Calculated properties

formula & symmetry & case & measured & theory & result \\
\hline
Al4AsSb3 & No. 215 & - & - & PET-OMAD-S (machine-learned potential) & longitudinal sound speed in the polycrystalline material 4.793 km/s; vt (polycrystal) 2.714 km/s; elastic Debye temperature θD 297.8 K \\
akimotoite (magnesium metasilicate) & - & - & volume = 8.75 Å³/atom (diffraction) & DFT (LDA) & average volume per atom 8.6 Å³/atom \\
K2Li2STe & No. 74 & - & - & PET-OMAD-S (machine-learned potential) & modulus of rigidity (Hill average) 13.88 GPa; Young's modulus (Voigt–Reuss–Hill average) 34.07 GPa; highest Gamma-point phonon wavenumber of the calculated cell 374.7 cm⁻¹; energy relative to the composition-weighted average of KLiTe and KLiS in their P4/nmm forms 28.25 meV/atom; Poisson's ratio νH in the Hill approximation 0.227; longitudinal sound speed in the polycrystalline material 3.780 km/s \\
TiMoN2 & Imm2 & -2.4% biaxial strain in the (001) plane, other dimensions held & - & DFT-PBEsol & computed electronic band gap 0.00 eV \\